Computed values

Q: What does r²SCAN give for orthorhombic titanium gallium oxide Ti3GaO (Cmcm)?
A: The formation energy from the elements is -1.5 eV atom⁻¹.

Task: estimate the r²SCAN result for Sr2PbBi2Si3O12 (P21/m).
Answer: formation energy from the elements -2.6 eV atom⁻¹

Task: estimate the r2SCAN+rVV10 result for trigonal gallium aluminum telluride GaAl3Te4 (P3m1).
Answer: formation energy from the elements -0.4 eV atom⁻¹

Q: What does r²SCAN give for orthorhombic calcium neodymium aluminum oxide CaNdAlO4 (Pnma)?
A: The formation energy from the elements is -3.4 eV atom⁻¹.

Q: What does r²SCAN give for TiVInC (P63mc)?
A: The formation energy from the elements is -0.6 eV atom⁻¹.

Q: What does r²SCAN give for tetragonal nickel zinc silicide Ni2ZnSi (P4/mmm)?
A: The formation energy from the elements is -0.4 eV atom⁻¹.

Q: What does r2SCAN+U give for monoclinic Ni(VO)2(PO4)2 (P21/c)?
A: The formation energy from the elements is -2.4 eV atom⁻¹.

Q: What does HSE06+D3 give for MnMo17S36 (Amm2)?
A: The formation energy from the elements is -0.9 eV atom⁻¹.

Task: estimate the LDA result for cubic intermetallic Ti6Pd16Be7 (Fm-3m).
Answer: formation energy from the elements -0.6 eV atom⁻¹

Q: What does revTPSS give for YGa2 (P6/mmm)?
A: The formation energy from the elements is -0.8 eV atom⁻¹.
In experiments on YGa2 (P6/mmm), the formation enthalpy is -204 kJ/mol (give or take 0.024, by direct synthesis calorimetry).

Task: estimate the r2SCAN+D4 result for orthorhombic GaSi7Te2 (Cmc21).
Answer: formation energy from the elements 0.0 eV atom⁻¹

Q: What does r²SCAN give for trigonal zirconium copper gold phosphide ZrCuAuP2 (P3m1)?
A: The formation energy from the elements is -0.6 eV atom⁻¹.

Q: What does r²SCAN give for orthorhombic intermetallic Fe2ReIn (Cmcm)?
A: The formation energy from the elements is 0.1 eV atom⁻¹.

Task: estimate the r²SCAN result for cubic intermetallic MgZrZn4 (F-43m).
Answer: formation energy from the elements -0.2 eV atom⁻¹

Q: What does r2SCAN+rVV10 give for rhombohedral Al2Ti3Se8Br2 (R-3m)?
A: The formation energy from the elements is -1.1 eV atom⁻¹.

Task: estimate the HSE06 result for Na2Ti3O7 (P21/m).
Answer: formation energy from the elements -2.9 eV atom⁻¹
In the lab, it shows a formation enthalpy of -3489.5 kJ/mol, or -3.0138 eV/atom (298 K).

Q: What does r²SCAN give for tetragonal K2PdSi5S12 (P4/n)?
A: The formation energy from the elements is -0.9 eV atom⁻¹.

Q: What does r²SCAN give for BaCa3La6Sc4Mg6Ge10H6 (P4mm)?
A: The formation energy from the elements is -0.8 eV atom⁻¹.

Q: What does r²SCAN give for monoclinic Rb3Bi2(PO4)3 (C2/c)?
A: The formation energy from the elements is -2.2 eV atom⁻¹.

Q: What does r²SCAN give for tetragonal potassium lead molybdenum oxide KPb7Mo8O32 (P-4)?
A: The formation energy from the elements is -2.0 eV atom⁻¹.

Task: estimate the HSE06 result for trigonal Th2(CN2)N2 (P-3m1).
Answer: formation energy from the elements -1.4 eV atom⁻¹

Q: What does r²SCAN give for tetragonal NbGeAs (P4/nmm)?
A: The formation energy from the elements is -0.5 eV atom⁻¹.

Q: What does r²SCAN give for WNiBe (Imma)?
A: The formation energy from the elements is -0.2 eV atom⁻¹.

Task: estimate the r2SCAN+rVV10 result for triclinic LiGdHg10Se4S8 (P1).
Answer: formation energy from the elements -0.5 eV atom⁻¹